With r²SCAN+rVV10, we obtain for BaSrGa2Se5 (No. 61) an E_form of -1.51 eV per atom.
Calculations on Li2V(PO4)F2 (No. 62) with HSE (remark: the magnetic order is undecided) yield a maximum on-site magnetic moment of 1.53 μB, a magnetization of 0.22 T and a magnetic energy difference ΔE = E_other − E_FM (lowest-energy other order) of 0.0 meV per magnetic atom.
With HSE, we obtain for LiAlTiO4 (Imma) a calculated energy band gap of 4.34 eV.
Calculations on MgZn2Se3 (Imm2) with r²SCAN yield a volume of 23.9 Å³ per atom.
Experiment gives TiN (Fm-3m) a work function of 4.7 eV. With r²SCAN, we obtain for the (100) surface of rock-salt TiN (Fm-3m) a work function Φ of 2.74 eV.
With r²SCAN+rVV10, we obtain for the vanadium monoarsenide (021) surface (No. 194) a γ_surf of 1.64 J m-2.
With r²SCAN, we obtain for the tungsten mononitride (20-21) surface (No. 186) a γ_surf of 1.99 J m-2.
With HSE, we obtain for Mn3GeTe (P4/nmm) a calculated lowest direct bandgap of 0.86 eV and a calculated electronic band gap E_g with SOC included of 0.82 eV.
With r²SCAN, we obtain for the GdFe5Al4 (111) surface (No. 47) a γ_surf of 1.27 J m-2.
In experiments on LiCrO2 (R-3m), the ordered moment is 2.68 μB (for Cr, give or take 0.13). With r²SCAN+U, we obtain for lithium chromite (No. 15) a maximum on-site magnetic moment of 2.37 μB, a magnetization of 0.00 T and a magnetic energy difference ΔE = E_other − E_FM (lowest-energy other order) of -52 meV per magnetic atom.
Calculations on Cu2FeRh3O7 (No. 2) with r²SCAN+U, by a search for non-collinear orders yield a net magnetisation with non-collinear spins allowed of 0.00 μB per formula unit.
With r²SCAN, we obtain for CaNiAu5As3 (No. 6) a volume of 18.6 Å³ per atom.
Calculations on YNiTiS5 (No. 143) with r²SCAN+rVV10 (remark: the magnetic order is undecided) yield a maximum on-site magnetic moment of 0.61 μB, a Fermi-level spin polarization magnitude of 15 % and a magnetic energy difference ΔE = E_other − E_FM (lowest-energy other order) of 0.0 meV per magnetic atom.
With r²SCAN+rVV10, we obtain for ZrTaV2Se6 (No. 146) a density of 6.69 g cm⁻³, an energy relative to competing phases of 52 meV atom⁻¹, a cohesive energy of 5.19 eV per atom and a N(E_F) of 0.20 per eV per atom.
With r²SCAN+rVV10, we obtain for InNbTe3 (P-1) a volume of 32.1 Å³ per atom.
Calculations on TlOsO4 (No. 141) with r²SCAN yield a density of 6.77 g cm⁻³ and a cohesive energy of 4.58 eV per atom.
With r²SCAN+rVV10, we obtain for Rb2(NH2)Cl (Cmcm) a density of 3.19 g cm⁻³, an energy relative to competing phases of -2 meV atom⁻¹ and a cohesive energy of 3.13 eV per atom.
With r²SCAN+DMFT at 600 K with J = 0.84 eV and a fixed double counting, paramagnetic, we obtain for Ta12CrAl5C6 (No. 189) (j: 0.84, double counting: fixed, bands: r2scan, kelvin: 600) a DMFT gap in the paramagnetic phase of 0.0 eV, a largest dynamically screened local magnetic moment along a single axis in the paramagnetic phase (DMFT) of 1.57 μB and a maximum root-mean-square z component of the instantaneous local moment in DMFT of 2.63 μB.
With HSE, we obtain for ReCN (No. 187) a bulk modulus K at the HSE06 level of 409 GPa, a shear modulus (HSE06) of 251 GPa and a modulus of elasticity (HSE06) of 626 GPa.
Calculations on Mn2MoO6 (No. 60) with r²SCAN+U yield a magnetic moment of 0.89 μ_B/atom.
With r²SCAN, we obtain for the Er4MgCo (111) surface (No. 216) (spin polarisation off) a γ_surf of 1.07 J m-2.
Calculations on Cs4Ag2VPS8 (No. 2) with HSE yield a magnetic moment of 0.00 μ_B/atom.
Calculations on ZnIn2SiN4 (Pna21) with r²SCAN yield a volume of 12.7 Å³ per atom.
With r²SCAN, we obtain for Fe3N3H2 (No. 2) a maximum on-site magnetic moment of 3.01 μB and a magnetization of 0.00 T.
Calculations on Cu5NbO4 (No. 2) with r²SCAN yield a volume of 12.7 Å³ per atom.
Calculations on ScTiSbO6 (No. 60) with r²SCAN+rVV10 yield an E_form of -2.85 eV per atom.
Calculations on MnZn2As2 (Ibam) with r²SCAN yield a maximum on-site magnetic moment of 4.02 μB, a magnetization of 0.00 T and a magnetic energy difference ΔE = E_other − E_FM (lowest-energy other order) of -224 meV per magnetic atom.
Calculations on K5SiN3 (P-62m) with r²SCAN yield an E_form of -0.13 eV per atom.
With r²SCAN, we obtain for Y5Cu6 (Cmmm) an E_form of -0.23 eV per atom.
With r²SCAN, we obtain for Pu5AgHg2 (No. 140) an E_form of -0.19 eV per atom.
Calculations on Ga3AlO3 (No. 194) with r²SCAN yield an E_form of -1.72 eV per atom.
Calculations on Zr2W3B3 (No. 11) with r²SCAN yield a density of 12.13 g cm⁻³, an energy relative to competing phases of 59 meV atom⁻¹ and a cohesive energy of 7.30 eV per atom.